At the r²SCAN level, Al2 B4 Li1 [Immm] shows a phonon-limited resistivity at 300 K along the most conductive direction (r2SCAN) of 2.77 uOhm cm, a ρ_max/ρ_min over crystal directions in r2SCAN of 4.63, a r2SCAN electron-phonon resistivity at 77 K in the Ziman approximation of 0.09 uOhm cm, a temperature coefficient of the phonon-limited resistivity at 300 K in r2SCAN of 0.603 % per K, an electron transport lifetime τtr at 300 K (Drude model, r2SCAN) of 30.3 fs and a plasma energy ħω_p (r2SCAN) of 6.49 eV.

According to r²SCAN, V2WOs [Fm-3m] has a volume of 13.9 Å³/atom.

At the r2SCAN+rVV10 level, Zn(OH)2 (zinc hydroxide) [P-3m1] shows an electron effective mass for density of states calculations of 0.36 m_0, a lightest principal electron mass of 0.33 m_0, an electron effective mass in the heaviest direction of 0.45 m_0, a vertical energy gap from the conduction band edge to the next band up of 4.18 eV, a density of states effective mass of holes mdh of 6.02 m_0 and a mh* along the lightest direction of 1.09 m_0.

At the r2SCAN+D4 level, Br3 Rh1 Te6 [R-3c] shows a smallest separation ΔE_min to the next band for near-edge hole states of 0.00 eV, a mh* along the lightest direction of 0.89 m_0, a mh* along the heaviest direction of 1.12 m_0, an energy separation between the highest and second-highest valence bands at the VBM k-point of 0.00 eV, an abs(Ec↑ − Ec↓) of 0.00 eV and a heavier-carrier mean m* of 0.95 m_0.

At the HSE level, B1 Be3 F16 K4 Li3 [Cc] shows a calculated smallest direct band-gap energy Eg,dir of 9.03 eV.

At the r²SCAN level, LaCu2Si2 [I4/mmm] shows a volume of 17.0 Å³/atom.

In experiments on Li2TiO3 (C2/c), the thermal conductivity is 3 W/(m K) (polycrystal, 300 K, laser flash diffusivity and heat capacity). According to Boltzmann equation in r2SCAN, Li2TiO3 (lithium metatitanate) [Cmc2_1] (temperature: 300) has an average κL (r2SCAN, 300 K) of 12.2 W/m-K.

Measurements on Ir1 S1 Sb1 (Pca21) find a volume of 18.23 Å³/atom (diffraction). At the r2SCAN+rVV10 level, Ir1 S1 Sb1 [Pca2_1] shows a volume of 18.5 Å³/atom.

At the HSE level, HBO2 (metaboric acid) [P1] shows a calculated E_gap of 8.49 eV.

According to r²SCAN, Al2 Se4 Sr1 [Cccm] (remark: without LO-TO splitting) has an ω_max(Γ) of 436 cm^-1.

At the r²SCAN level, H6 Mg2 Ru1 [I4/m] shows a magnetic moment per atom of 0.00 μB per atom.

At the HSE06+D3 level, Al1 In1 Te2 [I4/mcm] shows an E_f of -0.43 eV per atom.